Relaxed structures from a DFT study of Re on Be's site in BeO (P63mc)

They can include metastable forms and reference structures, such as a clean host or a free molecule. Learned potentials proposed many of the starting structures, and made any amorphous part.

A periodic cell (Be51O52Re, charge +2, net moment 1 μB), relaxed in HSE06:
104
Lattice="6.7271 6.991 0 -2.6908 9.3213 0 4.0363 2.3303 8.741" pbc="T T T"
Be 1.433 3.989 0.044
Be 0.01 6.212 0.007
Be 2.68 6.224 0.008
Be -1.292 8.433 0.043
Be 1.327 8.536 0.008
Be 0.141 10.88 0.045
Be 2.714 10.887 0.01
Be 5.321 10.993 0.043
Be 1.337 13.174 0.009
Be 4.022 13.221 0.009
Be 5.306 6.06 0.051
Be 3.869 8.571 0.051
O 1.353 3.887 1.661
O 4.033 3.878 1.669
O 0.001 6.217 1.651
O 2.692 6.217 1.656
O 5.369 6.206 1.659
O -1.344 8.54 1.653
O 1.342 8.544 1.652
O 4.026 8.547 1.656
O 6.727 8.546 1.718
O 0.008 10.874 1.661
O 2.701 10.878 1.654
O 5.383 10.887 1.654
O 4.034 13.213 1.653
Be 2.688 3.101 2.194
Be 4.018 5.438 2.193
Be 1.342 5.454 2.197
Be 0.011 7.762 2.205
Be 2.674 7.765 2.204
Be 5.344 7.753 2.231
Be -1.321 10.075 2.22
Be 1.361 10.087 2.196
Be 4.037 10.105 2.202
Be 6.722 10.133 2.219
Be 2.702 12.424 2.181
Be 5.387 12.447 2.201
Be 4.039 14.755 2.201
O 1.345 5.441 3.833
O 0.001 7.768 3.843
O 2.689 7.772 3.839
O 5.378 7.767 3.841
O 8.074 7.762 3.839
O 1.348 10.095 3.831
O 4.042 10.097 3.835
O 6.723 10.103 3.838
O 5.384 12.432 3.837
O 4.04 14.763 3.832
O 2.696 3.109 3.861
O 4.036 5.428 3.858
O 2.688 12.431 3.854
Be 4.04 3.881 4.217
Be 1.322 3.901 4.354
Be 2.673 6.229 4.357
Be 5.402 6.221 4.362
Be 1.342 8.544 4.373
Be 4.032 8.545 4.377
Be 6.729 8.548 4.374
Be 0.002 10.847 4.354
Be 2.694 10.853 4.354
Be 5.377 10.882 4.375
Be 4.057 13.217 4.355
Be 6.728 13.21 4.372
Be 5.387 15.529 4.377
O 2.679 6.236 6.003
O 5.405 6.227 6.003
O 4.038 8.541 6.024
O 9.408 8.522 5.999
O 1.34 8.556 6.027
O 6.732 8.551 6.023
O 2.693 10.854 6.001
O 5.372 10.879 6.022
O 8.05 10.887 5.999
O 4.063 13.209 6
O 6.741 13.209 6.026
O 5.381 15.524 6.026
O 4.035 3.884 6.27
Be 2.583 3.047 6.408
Be 4.04 5.567 6.456
Be 8.054 7.74 6.545
Be 2.68 7.797 6.548
Be 5.392 7.788 6.545
Be 1.341 10.096 6.54
Be 4.046 10.081 6.548
Be 6.699 10.1 6.544
Be 2.804 12.366 6.458
Be 5.414 12.428 6.547
Be 8.075 12.438 6.539
Be 4.049 14.755 6.545
Be 6.731 14.76 6.554
O 2.93 12.318 8.149
O 6.712 5.41 8.219
O 4.064 5.704 8.15
O 8.035 7.711 8.21
O 2.666 7.816 8.208
O 5.4 7.798 8.204
O 9.138 9.935 8.151
O 4.046 10.068 8.204
O 6.677 10.098 8.204
O 5.442 12.425 8.209
O 8.117 12.413 8.214
O 6.731 14.762 8.216
O 8.058 17.134 8.215
Re 3.967 3.849 8.443

A periodic cell (Be51O52Re, charge +5), relaxed in DD-RSH-CAM with forces of up to 0.10 eV/Å left:
104
Lattice="6.7271 6.991 0 -2.6908 9.3213 0 4.0363 2.3303 8.741" pbc="T T T"
Be 0.018 6.199 0.015
Be 2.684 6.248 0.019
Be 1.315 8.53 0.017
Be 2.691 10.883 0.015
Be 4.027 13.2 0.015
Be 1.525 4.036 0.095
Be 5.342 5.999 0.092
Be -1.307 8.301 0.088
Be 3.809 8.632 0.087
Be 0.216 10.94 0.095
Be 5.208 11.027 0.088
O 6.711 8.538 1.479
O 1.359 3.893 1.688
O 0.005 6.211 1.661
O 2.696 6.224 1.68
O 5.357 6.198 1.689
O -1.34 8.519 1.667
O 1.335 8.543 1.662
O 4.013 8.551 1.669
O 0.011 10.877 1.689
O 2.703 10.878 1.677
O 5.37 10.898 1.67
O 4.029 13.209 1.677
O 4.03 3.876 1.973
Be 2.632 3.069 2.243
Be 1.342 5.489 2.214
Be 4.001 5.49 2.206
Be 0.03 7.736 2.228
Be 2.648 7.779 2.222
Be 1.386 10.066 2.213
Be 4.034 10.101 2.238
Be 2.756 12.39 2.173
Be 5.391 12.469 2.221
Be 4.045 14.745 2.23
Be 5.222 7.699 2.259
Be -1.185 9.977 2.267
Be 6.708 10.298 2.266
Be 4.046 3.88 3.727
O 1.328 5.453 3.832
O 2.685 7.777 3.845
O 5.392 7.777 3.819
O 8.072 7.756 3.823
O 1.347 10.074 3.832
O 4.041 10.084 3.848
O 6.714 10.107 3.82
O 5.391 12.432 3.844
O 4.057 14.767 3.838
O 0.001 7.767 3.859
O 2.677 3.099 3.981
O 4.037 5.448 3.995
O 2.701 12.42 4.013
Be 1.26 3.945 4.362
Be 2.6 6.272 4.359
Be 5.473 6.261 4.358
Be 1.34 8.528 4.395
Be 4.03 8.544 4.401
Be 6.729 8.558 4.377
Be 0.01 10.778 4.359
Be 2.692 10.766 4.36
Be 5.356 10.883 4.401
Be 4.125 13.249 4.358
Be 6.716 13.218 4.396
Be 5.401 15.522 4.399
Be 2.648 3.088 5.901
Be 4.033 5.48 5.876
Be 2.724 12.403 5.862
O 2.67 6.222 6
O 5.406 6.22 5.996
O 1.344 8.546 6.043
O 4.04 8.536 6.035
O 9.418 8.523 5.997
O 6.731 8.55 6.019
O 2.681 10.849 6.002
O 5.374 10.878 6.034
O 8.052 10.893 5.994
O 4.051 13.22 6.005
O 6.727 13.205 6.043
O 5.381 15.537 6.05
O 4.028 3.882 6.37
Be 8.057 7.773 6.535
Be 1.345 10.083 6.54
Be 8.062 12.44 6.54
Be 4.041 14.757 6.521
Be 6.739 14.752 6.542
Be 2.694 7.781 6.556
Be 5.382 7.783 6.552
Be 4.045 10.089 6.555
Be 6.708 10.096 6.552
Be 5.392 12.419 6.557
O 8.058 7.737 8.242
O 2.672 7.793 8.226
O 5.408 7.783 8.223
O 4.038 10.068 8.216
O 6.699 10.105 8.218
O 5.411 12.43 8.232
O 8.089 12.427 8.234
O 6.723 14.761 8.247
O 8.062 17.105 8.241
O 6.733 5.431 8.259
O 4.05 5.586 8.311
O 9.284 10.015 8.305
O 2.823 12.366 8.312
Re 4.032 3.882 8.426
Be 5.397 15.524 8.59

A periodic cell (Be51O52Re, charge +4, net moment 1 μB), relaxed in DD-RSH-CAM with forces of up to 0.14 eV/Å left:
104
Lattice="6.7271 6.991 0 -2.6908 9.3213 0 4.0363 2.3303 8.741" pbc="T T T"
Be 0.015 6.203 0.013
Be 2.681 6.238 0.012
Be 1.31 8.533 0.012
Be 2.691 10.889 0.009
Be 1.35 13.184 0.006
Be 4.028 13.197 0.009
Be 1.487 4.007 0.075
Be 5.329 5.978 0.094
Be -1.307 8.351 0.073
Be 3.79 8.629 0.099
Be 0.17 10.918 0.073
Be 5.249 11.014 0.074
O 6.755 8.564 1.558
O 1.36 3.895 1.68
O 0.002 6.215 1.654
O 2.687 6.228 1.659
O 5.368 6.196 1.679
O -1.345 8.531 1.658
O 1.335 8.544 1.656
O 4.01 8.552 1.678
O 0.013 10.876 1.678
O 2.704 10.868 1.651
O 5.375 10.891 1.661
O 4.04 13.212 1.652
O 4.023 3.873 1.752
Be 2.662 3.086 2.181
Be 1.34 5.48 2.204
Be 4.001 5.472 2.183
Be 0.019 7.751 2.217
Be 2.649 7.77 2.221
Be -1.261 10.031 2.228
Be 1.38 10.074 2.203
Be 4.032 10.108 2.232
Be 6.715 10.212 2.231
Be 2.746 12.396 2.164
Be 5.391 12.459 2.213
Be 4.045 14.74 2.225
Be 5.251 7.706 2.259
O 1.338 5.457 3.83
O 0.001 7.77 3.85
O 2.689 7.768 3.846
O 5.386 7.769 3.828
O 8.072 7.762 3.818
O 1.356 10.083 3.83
O 4.038 10.096 3.848
O 6.723 10.103 3.818
O 2.711 12.422 3.837
O 5.387 12.433 3.843
O 4.045 14.758 3.842
Be 4.075 3.895 3.862
O 4.039 5.447 3.85
O 2.708 3.115 3.97
Be 1.266 3.948 4.343
Be 0.014 10.777 4.342
Be 2.66 6.239 4.354
Be 5.421 6.225 4.357
Be 1.346 8.531 4.384
Be 4.028 8.549 4.388
Be 6.729 8.55 4.373
Be 2.695 10.844 4.354
Be 5.365 10.884 4.385
Be 4.07 13.216 4.355
Be 6.718 13.221 4.383
Be 5.39 15.521 4.385
Be 2.662 3.093 5.889
O 2.683 6.223 6.009
O 5.402 6.221 6.008
O 4.042 8.539 6.029
O 9.419 8.529 5.989
O 1.343 8.553 6.036
O 6.737 8.551 6.019
O 2.691 10.865 6.009
O 5.381 10.877 6.028
O 8.061 10.891 5.986
O 4.054 13.212 6.013
O 6.737 13.211 6.037
O 5.382 15.536 6.033
Be 4.042 5.552 6.319
O 4.029 3.886 6.403
Be 2.807 12.367 6.377
Be 2.685 7.797 6.549
Be 5.394 7.794 6.548
Be 8.059 7.759 6.549
Be 1.343 10.088 6.535
Be 4.055 10.078 6.548
Be 6.713 10.097 6.546
Be 8.065 12.438 6.535
Be 4.06 14.764 6.541
Be 5.415 12.422 6.551
Be 6.73 14.763 6.557
O 6.725 5.423 8.244
O 4.054 5.609 8.23
O 8.05 7.725 8.233
O 2.674 7.795 8.214
O 5.401 7.781 8.214
O 4.033 10.071 8.21
O 6.686 10.107 8.211
O 2.834 12.358 8.205
O 5.409 12.429 8.221
O 8.101 12.415 8.225
O 6.723 14.761 8.237
O 8.059 17.114 8.226
Re 3.94 3.844 8.435
O 9.21 9.977 8.354

A periodic cell (Be51O52Re, charge +3, net moment 2 μB), relaxed in DD-RSH-CAM with forces of up to 0.37 eV/Å left:
104
Lattice="6.7271 6.991 0 -2.6908 9.3213 0 4.0363 2.3303 8.741" pbc="T T T"
Be 0.013 6.209 0.011
Be 2.684 6.234 0.009
Be 1.329 8.533 0.012
Be 2.704 10.886 0.007
Be 1.35 13.187 0.007
Be 4.02 13.211 0.006
Be 1.466 4.011 0.059
Be 5.32 6.05 0.059
Be -1.297 8.372 0.063
Be 3.86 8.588 0.064
Be 0.174 10.9 0.059
Be 5.268 11.012 0.063
O 1.349 3.891 1.659
O 4.031 3.877 1.683
O 0.001 6.214 1.655
O 2.688 6.222 1.655
O 5.371 6.209 1.659
O -1.344 8.533 1.659
O 1.341 8.544 1.655
O 4.025 8.549 1.66
O 6.725 8.545 1.669
O 0.009 10.868 1.658
O 2.701 10.872 1.651
O 5.378 10.889 1.66
O 4.035 13.212 1.651
Be 2.673 3.092 2.178
Be 1.341 5.464 2.201
Be 4.013 5.456 2.17
Be 5.312 7.738 2.24
Be 0.017 7.754 2.21
Be 2.668 7.769 2.207
Be -1.283 10.05 2.238
Be 1.369 10.08 2.2
Be 4.033 10.104 2.214
Be 6.719 10.177 2.239
Be 2.72 12.411 2.157
Be 5.386 12.453 2.206
Be 4.037 14.748 2.208
O 2.691 3.107 3.841
O 1.342 5.443 3.833
O 4.034 5.434 3.841
O 0.002 7.767 3.843
O 2.687 7.768 3.839
O 5.378 7.765 3.837
O 8.076 7.763 3.835
O 1.348 10.092 3.832
O 4.036 10.096 3.839
O 6.725 10.104 3.836
O 2.691 12.427 3.838
O 5.383 12.432 3.838
O 4.039 14.759 3.833
Be 4.04 3.881 3.989
Be 2.69 10.847 4.349
Be 4.06 13.216 4.348
Be 1.325 3.907 4.353
Be 2.664 6.23 4.352
Be 5.406 6.219 4.354
Be 1.342 8.54 4.373
Be 4.027 8.546 4.376
Be 6.728 8.547 4.372
Be 0.008 10.847 4.352
Be 5.37 10.882 4.375
Be 6.724 13.212 4.374
Be 5.389 15.524 4.375
O 2.682 6.227 6.004
O 5.394 6.223 6.003
O 4.038 8.539 6.023
O 6.731 8.549 6.017
O 9.409 8.53 6.001
O 1.339 8.552 6.027
O 2.689 10.86 6.003
O 5.376 10.876 6.021
O 8.057 10.882 6
O 4.05 13.209 6.004
O 6.735 13.205 6.028
O 5.377 15.529 6.024
Be 2.58 3.046 6.406
O 4.034 3.883 6.415
Be 4.036 5.562 6.409
Be 2.797 12.365 6.405
Be 8.052 7.744 6.545
Be 2.68 7.797 6.546
Be 5.391 7.792 6.545
Be 1.34 10.087 6.535
Be 4.049 10.078 6.544
Be 6.699 10.097 6.545
Be 5.41 12.422 6.545
Be 8.065 12.439 6.536
Be 4.049 14.759 6.535
Be 6.726 14.758 6.551
O 6.711 5.415 8.224
O 4.04 5.67 8.194
O 8.046 7.727 8.217
O 2.668 7.808 8.211
O 5.402 7.792 8.209
O 9.212 9.981 8.19
O 4.045 10.067 8.207
O 6.692 10.102 8.208
O 2.891 12.315 8.194
O 5.428 12.426 8.212
O 8.104 12.42 8.219
O 6.724 14.76 8.219
O 8.061 17.121 8.22
Re 4.034 3.887 8.478

A periodic cell (Be51O52Re, charge +2, net moment 1 μB), relaxed in DD-RSH-CAM with forces of up to 0.28 eV/Å left:
104
Lattice="6.7271 6.991 0 -2.6908 9.3213 0 4.0363 2.3303 8.741" pbc="T T T"
Be 1.43 3.989 0.042
Be 0.012 6.214 0.008
Be 2.68 6.226 0.009
Be -1.29 8.431 0.042
Be 1.327 8.538 0.009
Be 0.139 10.882 0.043
Be 2.713 10.886 0.009
Be 5.321 10.994 0.042
Be 1.341 13.177 0.006
Be 4.025 13.217 0.008
Be 5.306 6.061 0.05
Be 3.868 8.569 0.052
O 1.352 3.888 1.659
O 4.033 3.877 1.667
O 0.002 6.216 1.653
O 2.691 6.217 1.658
O 5.368 6.206 1.659
O -1.344 8.54 1.652
O 1.342 8.546 1.654
O 4.024 8.547 1.657
O 6.724 8.545 1.723
O 0.008 10.873 1.659
O 2.701 10.877 1.653
O 5.383 10.886 1.653
O 4.034 13.211 1.653
Be 2.687 3.1 2.185
Be 4.018 5.439 2.187
Be 1.342 5.453 2.197
Be 0.011 7.762 2.202
Be 2.673 7.766 2.204
Be 5.342 7.752 2.234
Be -1.322 10.075 2.221
Be 1.36 10.088 2.196
Be 4.036 10.105 2.202
Be 6.721 10.132 2.222
Be 2.703 12.423 2.174
Be 5.388 12.445 2.198
Be 4.038 14.753 2.199
O 1.344 5.442 3.833
O 0.002 7.768 3.841
O 2.689 7.769 3.839
O 5.375 7.765 3.842
O 8.076 7.763 3.84
O 1.349 10.094 3.832
O 4.039 10.098 3.835
O 6.725 10.105 3.839
O 2.687 12.431 3.849
O 5.384 12.431 3.835
O 4.04 14.762 3.831
O 2.695 3.109 3.855
O 4.034 5.428 3.854
Be 4.039 3.881 4.178
Be 1.324 3.902 4.353
Be 2.672 6.228 4.358
Be 5.402 6.22 4.36
Be 1.343 8.543 4.371
Be 4.031 8.546 4.375
Be 6.728 8.548 4.372
Be 0.003 10.848 4.353
Be 2.693 10.854 4.354
Be 5.376 10.881 4.372
Be 4.058 13.216 4.353
Be 6.727 13.211 4.37
Be 5.387 15.529 4.372
O 2.682 6.234 6.005
O 5.402 6.228 6
O 4.039 8.541 6.022
O 9.407 8.524 5.998
O 1.34 8.555 6.025
O 6.731 8.55 6.021
O 2.694 10.858 6.003
O 5.375 10.878 6.021
O 8.052 10.884 5.998
O 4.061 13.21 5.999
O 6.74 13.207 6.025
O 5.38 15.527 6.023
O 4.031 3.882 6.307
Be 2.581 3.045 6.417
Be 4.042 5.568 6.466
Be 8.053 7.742 6.546
Be 2.68 7.797 6.547
Be 5.393 7.789 6.548
Be 1.341 10.095 6.539
Be 4.047 10.08 6.546
Be 6.7 10.099 6.546
Be 2.806 12.366 6.464
Be 5.413 12.427 6.547
Be 8.074 12.438 6.54
Be 4.049 14.757 6.542
Be 6.729 14.759 6.553
O 6.716 5.415 8.217
O 4.063 5.695 8.156
O 8.038 7.714 8.213
O 2.669 7.814 8.209
O 5.403 7.797 8.209
O 9.149 9.943 8.162
O 4.046 10.069 8.206
O 6.677 10.101 8.208
O 2.926 12.32 8.153
O 5.439 12.428 8.211
O 8.115 12.414 8.216
O 6.732 14.76 8.216
O 8.059 17.13 8.217
Re 3.972 3.854 8.458

A periodic cell (Be51O52Re, charge +1), relaxed in DD-RSH-CAM with forces of up to 0.11 eV/Å left:
104
Lattice="6.7271 6.991 0 -2.6908 9.3213 0 4.0363 2.3303 8.741" pbc="T T T"
Be 1.401 3.988 0.036
Be 5.298 6.112 0.036
Be 0.01 6.213 0.011
Be 2.685 6.225 0.014
Be -1.282 8.444 0.033
Be 1.337 8.535 0.012
Be 3.915 8.54 0.034
Be 0.127 10.857 0.036
Be 2.721 10.881 0.016
Be 5.334 10.995 0.034
Be 1.333 13.176 0.015
Be 4.015 13.229 0.016
O 1.35 3.889 1.664
O 4.031 3.875 1.669
O 0.001 6.215 1.659
O 2.692 6.215 1.667
O 5.367 6.207 1.664
O -1.343 8.539 1.657
O 1.343 8.544 1.659
O 4.028 8.546 1.658
O 0.008 10.871 1.664
O 2.7 10.879 1.665
O 5.383 10.887 1.658
O 4.028 13.212 1.664
O 6.725 8.544 1.788
Be 2.692 3.104 2.203
Be 1.343 5.448 2.202
Be 4.024 5.429 2.207
Be 0.006 7.764 2.204
Be 2.683 7.767 2.203
Be 5.365 7.763 2.225
Be -1.336 10.087 2.226
Be 1.356 10.09 2.2
Be 4.04 10.101 2.198
Be 6.725 10.113 2.225
Be 2.69 12.429 2.199
Be 5.383 12.441 2.201
Be 4.033 14.76 2.197
O 1.342 5.442 3.839
O 0 7.767 3.846
O 2.688 7.771 3.842
O 1.348 10.093 3.837
O 4.041 10.096 3.838
O 5.383 12.431 3.84
O 4.038 14.762 3.836
O 2.694 3.107 3.866
O 4.033 5.426 3.868
O 5.371 7.764 3.856
O 8.078 7.759 3.856
O 6.724 10.108 3.855
O 2.684 12.431 3.865
Be 1.331 3.896 4.369
Be 4.034 3.88 4.353
Be 2.676 6.226 4.364
Be 5.393 6.219 4.368
Be 1.341 8.544 4.376
Be 4.033 8.543 4.379
Be 6.727 8.546 4.377
Be 0.001 10.856 4.368
Be 2.693 10.857 4.361
Be 5.377 10.88 4.378
Be 4.05 13.213 4.361
Be 6.728 13.209 4.376
Be 5.384 15.529 4.38
O 2.675 6.239 6.005
O 5.403 6.229 6.007
O 4.037 8.54 6.029
O 9.406 8.52 6.006
O 1.336 8.554 6.029
O 6.73 8.55 6.028
O 2.694 10.849 6.003
O 5.372 10.878 6.028
O 8.048 10.887 6.007
O 4.064 13.208 6.002
O 6.738 13.207 6.029
O 5.377 15.523 6.031
O 4.035 3.883 6.18
Be 4.037 5.564 6.494
Be 9.306 10.035 6.494
Be 2.8 12.364 6.491
Be 8.056 7.742 6.555
Be 2.676 7.795 6.556
Be 5.393 7.785 6.555
Be 1.338 10.1 6.551
Be 4.044 10.079 6.555
Be 6.704 10.101 6.554
Be 5.411 12.428 6.555
Be 8.077 12.435 6.551
Be 4.039 14.751 6.552
Be 6.727 14.758 6.561
O 4.038 5.763 8.135
O 9.131 9.933 8.134
O 2.974 12.267 8.133
O 6.702 5.405 8.222
O 8.033 7.707 8.217
O 2.656 7.83 8.215
O 5.407 7.807 8.215
O 4.056 10.056 8.211
O 6.677 10.099 8.213
O 5.453 12.426 8.216
O 8.111 12.421 8.22
O 6.726 14.759 8.22
O 8.058 17.128 8.221
Re 4.033 3.884 8.455

A periodic cell (Be51O52Re, net moment 1 μB), relaxed in DD-RSH-CAM with forces of up to 0.17 eV/Å left:
104
Lattice="6.7271 6.991 0 -2.6908 9.3213 0 4.0363 2.3303 8.741" pbc="T T T"
Be 1.412 3.982 0.024
Be 5.294 6.104 0.03
Be 0.016 6.223 0.006
Be 2.698 6.23 0.009
Be -1.311 8.506 0.015
Be 1.315 8.547 0.01
Be 3.907 8.506 0.03
Be 0.086 10.864 0.021
Be 2.735 10.871 0.015
Be 5.394 10.992 0.022
Be 1.337 13.155 0.014
Be 4.023 13.229 0.013
O 1.361 3.895 1.67
O 4.037 3.869 1.674
O 0.004 6.216 1.66
O 2.698 6.219 1.669
O 5.365 6.197 1.671
O -1.346 8.542 1.658
O 1.336 8.546 1.664
O 4.019 8.542 1.662
O 0.009 10.873 1.668
O 2.705 10.875 1.665
O 5.389 10.893 1.66
O 4.032 13.21 1.666
O 6.71 8.547 1.796
Be 2.693 3.102 2.202
Be 1.349 5.445 2.197
Be 4.029 5.425 2.208
Be -0.002 7.769 2.198
Be 2.681 7.768 2.203
Be 5.376 7.765 2.21
Be -1.354 10.098 2.202
Be 1.35 10.095 2.195
Be 4.046 10.099 2.192
Be 6.73 10.101 2.207
Be 2.692 12.428 2.202
Be 5.386 12.44 2.199
Be 4.034 14.762 2.191
O 1.347 5.443 3.84
O 0.002 7.766 3.845
O 2.688 7.771 3.844
O 1.35 10.093 3.837
O 4.042 10.096 3.84
O 5.387 12.432 3.843
O 4.041 14.76 3.835
O 2.692 3.105 3.863
O 4.034 5.426 3.865
O 5.368 7.763 3.857
O 8.077 7.757 3.852
O 6.724 10.111 3.856
O 2.686 12.43 3.863
Be 1.334 3.892 4.37
Be 4.029 3.88 4.392
Be 2.685 6.222 4.372
Be 5.393 6.218 4.37
Be 1.344 8.545 4.377
Be 4.037 8.543 4.382
Be 6.728 8.546 4.37
Be -0.001 10.856 4.366
Be 2.693 10.864 4.369
Be 5.38 10.88 4.379
Be 4.047 13.211 4.368
Be 6.733 13.207 4.379
Be 5.385 15.53 4.377
O 2.684 6.24 6.007
O 5.418 6.234 6
O 4.041 8.543 6.032
O 9.406 8.506 5.997
O 1.342 8.55 6.025
O 6.735 8.552 6.027
O 2.692 10.854 6.008
O 5.368 10.88 6.028
O 8.042 10.884 6.004
O 4.065 13.21 6.003
O 6.746 13.204 6.031
O 5.387 15.518 6.025
O 4.029 3.886 6.125
Be 4.056 5.57 6.537
Be 9.286 10.011 6.533
Be 2.783 12.382 6.537
Be 8.059 7.733 6.564
Be 2.682 7.793 6.563
Be 5.401 7.787 6.566
Be 1.337 10.101 6.558
Be 4.036 10.087 6.565
Be 6.699 10.102 6.561
Be 5.409 12.431 6.565
Be 8.095 12.425 6.558
Be 4.045 14.751 6.558
Be 6.735 14.754 6.563
O 4.101 5.859 8.126
O 9.006 9.829 8.12
O 2.989 12.292 8.139
O 6.73 5.415 8.212
O 8.024 7.662 8.22
O 2.658 7.84 8.216
O 5.431 7.839 8.218
O 4.039 10.066 8.215
O 6.639 10.113 8.214
O 5.462 12.433 8.219
O 8.143 12.404 8.22
O 6.742 14.745 8.22
O 8.051 17.104 8.212
Re 3.927 3.894 8.41

A periodic cell (Be51O52Re, charge -1, net moment 2 μB), relaxed in DD-RSH-CAM with forces of up to 0.18 eV/Å left:
104
Lattice="6.7271 6.991 0 -2.6908 9.3213 0 4.0363 2.3303 8.741" pbc="T T T"
Be 1.371 3.95 0.016
Be 0.014 6.193 0.003
Be 2.701 6.234 0.005
Be 5.314 6.157 0.015
Be -1.296 8.473 0.012
Be 1.325 8.54 0.003
Be 3.964 8.533 0.011
Be 0.07 10.848 0.015
Be 2.721 10.881 0.01
Be 5.354 10.967 0.017
Be 1.331 13.173 0.01
Be 4.009 13.234 0.011
O 1.357 3.897 1.673
O 4.033 3.874 1.673
O 0.002 6.206 1.666
O 2.698 6.221 1.672
O 5.368 6.202 1.672
O -1.342 8.528 1.665
O 1.337 8.544 1.666
O 4.021 8.55 1.666
O 0.015 10.871 1.672
O 2.699 10.88 1.671
O 5.374 10.894 1.669
O 4.025 13.212 1.672
O 6.727 8.548 1.797
Be 2.689 3.102 2.2
Be 1.348 5.441 2.196
Be 4.032 5.431 2.206
Be -0.001 7.763 2.195
Be 2.689 7.771 2.196
Be 5.387 7.776 2.188
Be -1.356 10.101 2.187
Be 1.349 10.095 2.194
Be 4.044 10.099 2.192
Be 6.727 10.091 2.189
Be 2.686 12.43 2.205
Be 5.38 12.434 2.197
Be 4.031 14.765 2.191
O 1.344 5.444 3.84
O 0.001 7.765 3.845
O 2.688 7.772 3.844
O 1.349 10.092 3.838
O 4.041 10.095 3.843
O 5.383 12.432 3.843
O 4.037 14.761 3.837
O 2.689 3.105 3.86
O 4.033 5.431 3.862
O 5.371 7.765 3.856
O 8.079 7.757 3.854
O 6.723 10.112 3.857
O 2.689 12.427 3.86
Be 1.334 3.891 4.376
Be 4.033 3.88 4.414
Be 2.683 6.221 4.375
Be 5.387 6.22 4.376
Be 1.343 8.545 4.378
Be 4.038 8.54 4.382
Be 6.728 8.547 4.37
Be -0.003 10.861 4.374
Be 2.692 10.861 4.373
Be 5.381 10.878 4.382
Be 4.043 13.211 4.374
Be 6.728 13.207 4.379
Be 5.382 15.534 4.379
O 2.67 6.24 6.001
O 5.407 6.232 6.005
O 4.038 8.533 6.03
O 9.408 8.514 6.001
O 1.334 8.55 6.021
O 6.734 8.553 6.028
O 2.692 10.838 6
O 5.369 10.878 6.03
O 8.045 10.891 6.005
O 4.065 13.209 6.001
O 6.735 13.21 6.022
O 5.38 15.523 6.022
O 4.035 3.877 6.082
Be 4.037 5.56 6.577
Be 8.063 7.745 6.57
Be 2.673 7.788 6.573
Be 5.4 7.779 6.575
Be 9.318 10.041 6.572
Be 1.335 10.106 6.56
Be 4.038 10.077 6.574
Be 6.71 10.106 6.573
Be 2.79 12.366 6.569
Be 5.403 12.432 6.573
Be 8.084 12.432 6.562
Be 4.031 14.747 6.564
Be 6.724 14.758 6.563
O 4.026 5.946 8.123
O 9 9.854 8.121
O 3.112 12.164 8.116
O 6.737 5.421 8.208
O 8.032 7.679 8.218
O 5.441 7.828 8.219
O 2.627 7.855 8.218
O 4.064 10.014 8.216
O 6.65 10.115 8.216
O 5.476 12.435 8.218
O 8.082 12.446 8.208
O 6.725 14.759 8.217
O 8.051 17.094 8.209
Re 4.047 3.906 8.38

A periodic cell (Be51O52Re, charge -2, net moment 3 μB), relaxed in DD-RSH-CAM with forces of up to 0.36 eV/Å left:
104
Lattice="6.7271 6.991 0 -2.6908 9.3213 0 4.0363 2.3303 8.741" pbc="T T T"
Be 5.44 6.262 0.013
Be -1.584 8.734 0.126
Re 0.179 1.436 0.257
O 1.351 3.884 1.68
O 4.033 3.864 1.655
O 0.022 6.173 1.656
O 2.696 6.205 1.66
O 5.348 6.19 1.714
O 1.347 8.52 1.661
O 3.997 8.529 1.66
O 0.09 10.856 1.675
O 2.719 10.86 1.656
O 5.376 10.902 1.653
O 4.019 13.193 1.658
O -1.296 8.385 1.767
Be -1.361 10.016 2.035
Be 2.689 3.071 2.183
Be 1.358 5.422 2.181
Be 4.028 5.41 2.191
Be 0.028 7.708 2.208
Be 2.676 7.758 2.181
O 6.53 8.633 2.161
Be 1.369 10.071 2.187
Be 4.056 10.083 2.179
Be 2.688 12.411 2.178
Be 5.381 12.435 2.171
Be 4.034 14.742 2.212
Be 5.28 7.737 2.315
Be 6.693 10.166 2.29
O 2.683 3.091 3.84
O 1.351 5.44 3.833
O 4.02 5.411 3.847
O 2.684 7.762 3.839
O 1.358 10.07 3.829
O 4.052 10.082 3.835
O 2.691 12.412 3.829
O 5.386 12.431 3.823
O 4.026 14.752 3.845
O 0.02 7.74 3.867
O 5.305 7.719 3.944
O 8.09 7.737 3.876
O 6.724 10.171 3.931
Be 6.731 8.535 4.326
Be 2.694 10.841 4.347
Be 4.054 13.212 4.338
Be 1.346 3.899 4.388
Be 4.021 3.865 4.369
Be 2.682 6.213 4.362
Be 5.372 6.187 4.396
Be 1.345 8.528 4.376
Be 4.016 8.534 4.417
Be -0.011 10.842 4.357
Be 5.373 10.889 4.405
Be 6.734 13.196 4.377
Be 5.39 15.535 4.368
O 4.09 13.225 5.934
O 4.034 3.881 6.004
O 2.67 6.229 5.982
O 5.412 6.207 6.004
O 1.343 8.531 6.014
O 4.027 8.536 6.046
O 6.733 8.549 6.026
O 9.424 8.522 5.991
O 2.689 10.83 5.954
O 5.363 10.885 6.035
O 8.059 10.897 6.001
O 6.736 13.2 6.02
O 5.395 15.526 6.025
Be 2.756 12.401 6.411
Be 2.645 3.081 6.529
Be 4.038 5.488 6.525
Be 1.346 10.088 6.545
Be 4.052 14.751 6.54
Be 2.685 7.771 6.572
Be 5.397 7.767 6.568
Be 8.08 7.763 6.568
Be 4.022 10.096 6.611
Be 6.716 10.098 6.559
Be 5.392 12.429 6.564
Be 8.081 12.429 6.553
Be 6.73 14.753 6.56
O 3.042 12.307 7.896
O 4.036 5.78 8.045
O 9.122 9.966 8.068
O 6.752 5.43 8.185
O 8.061 7.72 8.215
O 2.659 7.815 8.21
O 5.428 7.794 8.213
O 4.084 10.047 8.206
O 6.682 10.101 8.206
O 5.46 12.427 8.208
O 8.093 12.434 8.197
O 6.731 14.742 8.209
O 8.045 17.037 8.168
Be 5.379 6.229 8.723
Be 6.746 8.543 8.729
Be 4.051 8.564 8.729
Be 5.352 10.849 8.73
Be 8.027 10.857 8.714
Be 4.085 13.185 8.713
Be 6.757 13.195 8.74
Be 9.435 13.251 8.712
Be 5.381 15.527 8.732
Be 8.064 15.547 8.734
